At the PBEsol level, hexagonal WAl₃N₄ (P-6m2, no. 187) shows a formation energy of -0.8 eV per atom.
According to GFN1-xTB (tight binding), SiSn (Fm-3m) (+0.75% biaxial strain in the (001) plane) (remark: without LO-TO splitting) has a highest zone-center phonon frequency of 313 cm⁻¹.
According to SevenNet-0 (machine-learned potential), monoclinic Hf₂VTiSi₄ (Pm, no. 6) has a volume of 16 Å³ per atom.
According to PET-OMat-S (machine-learned potential), monoclinic CdHg₅S₆ (C2, no. 5) has a bulk modulus of 14 GPa.
At the r2SCAN level, hexagonal LaRu₃Pb₂ (P6/mmm, no. 191) (at p = 6 GPa) shows a density of states within about 0.2 eV of the Fermi level of 0.841 states/eV per atom, a spin polarisation near the Fermi level of -27.17 % and a largest spin moment on one atom of 0.520 μB.
According to PBE, rhombohedral BiFeO₃ (+0.5% strain applied along the [11-20] axis) (remark: not the ground state) has a volume of 12 Å³ per atom. Measurements on unstrained BiFeO3 (R3c) find a volume of 12.47 Å³/atom (295 K, diffraction).
According to PET-MAD-S 1.6+D3(BJ) (machine-learned potential), tetragonal HCl (I4mm, no. 107) (at p = 3 GPa) has a volume of 15 Å³ per atom. In the lab, HCl (Cmc21) at ambient pressure shows a volume of 19.77 Å³/atom (diffraction).
At the rSCAN level, tetragonal WMoO₆ (P4mm, no. 99) (remark: doubtful: it includes the strain energy of another functional's geometry) shows a formation energy of -2.2 eV per atom.
At the HSE06 level, ZnMgFeH6 (F-43m) shows a calculated band gap of 4.0 eV.
According to r2SCAN, Zn2SeTe (Cm) has a calculated band gap of 1.0 eV. Experimentally, ZnSe0.5Te0.5 (alloy, F-43m) has a band gap of 2.3 eV.
At the r²SCAN0 level, rhombohedral NiSnO₃ (R-3, no. 148) shows a calculated smallest direct gap of 4.691 eV and a largest spin moment on one atom of 1.780 μB.
According to PBE, orthorhombic TaRuO₄ (Cmmm, no. 65) has a density of states within about 0.2 eV of the Fermi level of 0.624 states/eV per atom.
At the PBEsol+D3(BJ) level, Hg2SSe (P3m1) shows a formation energy of -0.2 eV per atom.
According to r2SCAN, hexagonal LaPrCl₆ (P-6, no. 174) (+0.8% equibiaxial strain in (0001)) has a net magnetic moment of 0.2 μB per atom.
According to GLLB-SC, monoclinic SnSi₂O₆ (C2/c, no. 15) has a mean electron effective mass of 0.54 electron masses.
At the PBEsol level, monoclinic Pt₃Zn₃Ge₂ (Pm, no. 6) shows a formation energy of -0.3 eV per atom.